Simulation summary

According to r2SCAN+rVV10, SrZnGe (P63/mmc) has a magnetic moment per atom of 0.00 μ_B/atom.
At the HSE06 hybrid DFT level, uranium trioxide (UO3) (P-3m1) shows a computed lowest direct bandgap of 3.72 eV. Measurements on UO3 (P21) find a band gap of 2.17 eV (experimental value quoted from Idriss).
According to HSE06 hybrid DFT, LiYAg2P2 (P-3m1) has a computed band gap of 0.39 eV.
According to DFT (PBEsol), CaSn3 (Pm-3m) has an e-ph-limited resistivity at room temperature, minimised over current direction of 17.37 μΩ·cm, a ρ_max/ρ_min over crystal directions of 1.00, an electron-phonon resistivity at 77 K in the Ziman approximation of 3.63 μΩ·cm, a phonon-limited temperature coefficient of resistivity α (300 K) of 0.344 % per K, a Drude relaxation time at room temperature of 11.2 fs and a Drude plasma frequency ωp from PBEsol of 5.01 eV.
At the DFT (PBEsol) level, Na3H(OH)2 (Imm2) shows a magnetic moment per atom of 0.00 μ_B/atom.
According to r2SCAN meta-GGA, YMg2Tl (P4/mmm) has a V/N of 24.5 A^3/atom.
According to a learned potential, quasi-harmonic to first order, on a structure that the potential relaxed and DFT didn't, Ir3In3Pb4 (Im-3m) has an average linear thermal expansion coefficient at room temperature (machine-learning potential) of 11.2 ppm/°C, an average linear CTE (300–1000 K, MLIP) of 11.4 ppm/°C, a Grüneisen parameter γ at room temperature (MLIP) of 1.99, a (∂P/∂T)_V at room temperature from a machine-learned interatomic potential of 3.68 MPa/K, an axial thermal expansivity along a at room temperature using a machine-learned force field of 11.2 ppm/°C and a linear thermal expansivity parallel to b at room temperature (machine-learned force field) of 11.2 ppm/°C.
According to vdW-DF3-opt2, Lu2OsI2 (R-3m) has a V/N of 29.1 A^3/atom.
According to HSE06 hybrid DFT, Rb2ScGaF6 (Fm-3m) has a computed band gap of 5.39 eV.
According to r2SCAN meta-GGA, Pb3OF4 (Imm2) has a computed lowest direct bandgap of 2.92 eV.
According to r2SCAN+rVV10, germanium difluoride (GeF2) (P212121) has a density of 4.02 g/cm3, a ΔE vs. competing phases of 21 meV atom⁻¹ and a crystal binding energy relative to isolated atoms of 4.15 eV per atom. Experiment gives it a density of 3.64 g/cm³ (orthorhombic, 298 K) and a cohesive energy of 4.19 eV per atom (heats of formation).
According to r2SCAN, averaged at 300 K, Li2GeTeO6 (R3) has an average effective mass of holes of 6.10 m_e.
According to r2SCAN meta-GGA, MgHfBi (I4/mmm) has a V/N of 24.2 A^3/atom.
According to r2SCAN meta-GGA, AgPbSI (P3m1) has a density of 6.52 g/cm3 and a crystal binding energy relative to isolated atoms of 2.91 eV per atom.
According to r2SCAN+rVV10, BaCdTe2 (P21/c) has a magnetic moment per atom of 0.00 μ_B/atom.
At the r2SCAN+rVV10 level, copper(I) selenide (Cu2Se) (P43212) shows a magnetic moment per atom of 0.00 μ_B/atom.
At the r2SCAN+rVV10 level, Ag2AlBSe4 (I-4) shows a density of 5.49 g/cm3, a ΔE vs. competing phases of 33 meV atom⁻¹ and a crystal binding energy relative to isolated atoms of 3.81 eV per atom.
At the r2SCAN+rVV10 level, lead chloride iodide (PbICl) (C2/m) shows a density of 6.40 g/cm3, a ΔE vs. competing phases of 37 meV atom⁻¹ and a crystal binding energy relative to isolated atoms of 3.02 eV per atom.
According to r2SCAN meta-GGA, IrPt3Al3Si (R3) (nonmagnetic calculation) has a density of 12.94 g/cm3, a crystal binding energy relative to isolated atoms of 5.89 eV per atom and a N(EF) of 0.097 per eV per atom.
At the r2SCAN+rVV10 level, Ga2AsS2 (P-3m1) shows a density of 4.11 g/cm3, a ΔE vs. competing phases of 44 meV atom⁻¹ and a crystal binding energy relative to isolated atoms of 3.67 eV per atom.
According to a calculation of effective masses (r2SCAN on HSE06's structure, without spin-orbit coupling), alpha-silver antimony sulfide (C2/c) has an average effective mass of holes of 1.53 m_e, an electron density-of-states effective mass of 1.23 m_e, an electron effective mass in the lightest direction of 0.52 m_e, a heaviest principal electron mass of 2.60 m_e, an interband spacing to the next-higher band at the electron band edge of 0.44 eV and a m*_DOS,h of 2.89 m_e.
According to HSE06 hybrid DFT, Mg2SnAs2 (P-3m1) (remark: without LO-TO splitting) has an ω_max(Γ) of 269 cm⁻¹.
According to HSE06 hybrid DFT, thallium lead trichloride (TlPbCl3) (R3c) has a computed band gap of 4.22 eV.
According to HSE06 hybrid DFT, KInO (C2/m) has a computed band gap of 0.87 eV.